DFT results

Q: What does r2SCAN give for CaCSbF (Immm)?
A: The E$_{form}$ is -1.33 eV/atom.

Task: estimate the r2SCAN+rVV10 result for VHBr (Pmmn).
Answer: theoretical density 4.36 g/cm^3, energy relative to the most stable decomposition products 193 meV/atom and cohesive energy 3.51 eV/atom

Task: estimate the r2SCAN result for IrYB (P6$_{3}$mc).
Answer: theoretical density 9.76 g/cm^3, energy relative to the most stable decomposition products 96 meV/atom, cohesive energy 6.55 eV/atom and density of states at the Fermi energy 0.66 per eV per atom

Task: estimate the r2SCAN result for Cu2Mo2O5 (P21/c).
Answer: theoretical density 6.45 g/cm^3, energy relative to the most stable decomposition products 82 meV/atom, cohesive energy 5.26 eV/atom and density of states at the Fermi energy 0.20 per eV per atom

Q: What does HSE06, with r2SCAN's spin-orbit correction give for monoclinic GeAs?
A: The calculated band gap E$_{g}$ in the photovoltaic cell is 0.94 eV.
When it is measured, the band gap is 0.8 eV (monoclinic layered, single crystal, 77 K, scanning tunnelling spectroscopy).

Q: What does r2SCAN+U give for Sr4NiO5 (I-4)?
A: The V/N is 15.5 Å3/atom.

Q: What does r2SCAN give for Li2Nb3O3 (I4/mmm)?
A: The E$_{form}$ is -1.62 eV/atom.

Task: estimate the HSE06 with spin-orbit coupling result for HgK$_{4}$P$_{2}$ (R$\bar{3}$m).
Answer: calculated bandgap energy 1.70 eV

Task: estimate the r2SCAN+rVV10 result for IrInTe (P3m1).
Answer: K$_{0}$ 59 GPa

Task: estimate the r2SCAN+rVV10 result for Bi$_{2}$LaCs$_{3}$Se$_{6}$ (C2/m).
Answer: K$_{0}$ 37 GPa

Task: estimate the r2SCAN result for TiTaCr (P3m1).
Answer: E$_{form}$ 0.07 eV/atom

Q: What does r2SCAN+rVV10 give for AlWO5 (P4/nmm)?
A: The E$_{form}$ is -2.31 eV/atom.

Task: estimate the r2SCAN result for SnIr$_{5}$ScB$_{3}$ (Pmc2$_{1}$).
Answer: theoretical density 14.35 g/cm^3, energy relative to the most stable decomposition products 121 meV/atom, cohesive energy 6.59 eV/atom and density of states at the Fermi energy 0.22 per eV per atom

Task: estimate the r2SCAN+rVV10 result for Pb$_{2}$CsBSe$_{4}$ (R3).
Answer: magnetization M 0.00 μ_B/atom

Q: What does PBEsol+DMFT at 600 K with a fixed double counting, paramagnetic give for C14 Laves phase Fe$_{2}$Ta (double counting: fixed, bands: pbesol, kelvin: 600)?
A: The DMFT-calculated electronic gap of the paramagnet is 0.0 eV, the DFT+DMFT mass enhancement factor is 1.52, the DMFT Sommerfeld coefficient per mole of formula units is 12.1 mJ/(mol K²), the largest screened local moment along one axis from paramagnetic DMFT is 0.45 Bohr magnetons and the largest single-axis instantaneous local moment from dynamical mean-field theory is 1.85 Bohr magnetons.
In experiments on Fe2Ta (P63/mmc), the band gap is 0 eV (metallic, no gap).

Q: What does r2SCAN+rVV10 give for Bi2SbTe5 (P-3m1)?
A: The V/N is 34.2 Å3/atom.

Q: What does r2SCAN give for the (210) surface of Fe4AlGeO8 (P213)?
A: The surface formation energy is 1.04 J/m2.

Q: What does r2SCAN give for Ti2VCoZnSi (Cmcm)?
A: The density of states at the Fermi energy is 0.56 per eV per atom.

Q: What does r2SCAN give for Ir$_{3}$Co$_{8}$FeB$_{4}$ (Pm)?
A: The magnetization M is 0.98 μ_B/atom.

Q: What does r2SCAN+U give for WInO$_{4}$ (Cmmm)?
A: The theoretical density is 8.29 g/cm^3 and the energy relative to the most stable decomposition products is -34 meV/atom.

Q: What does r2SCAN give for Cu$_{3}$Ni$_{2}$ (R$\bar{3}$m)?
A: The theoretical density is 9.27 g/cm^3, the energy relative to the most stable decomposition products is 25 meV/atom, the cohesive energy is 4.17 eV/atom and the density of states at the Fermi energy is 0.85 per eV per atom.

Task: estimate the r2SCAN+rVV10 result for NbRhF$_{8}$ (P$\bar{1}$).
Answer: V/N 13.3 Å3/atom

Q: What does r2SCAN give for a (061)-oriented FeLuSi$_{2}$ surface (Cmcm)?
A: The surface formation energy is 1.23 J/m2.

Q: What does r2SCAN give for HfGaN$_{2}$ (R$\bar{3}$m)?
A: The highest magnetic moment on any atom is 0.09 Bohr magnetons, the volume magnetization μ$_{0M}$ is 0.00 T, the absolute DOS spin polarization at E$_{F}$ is 0.00 % and the energy change from FM to the most stable non-FM ordering is -14 meV per magnetic atom.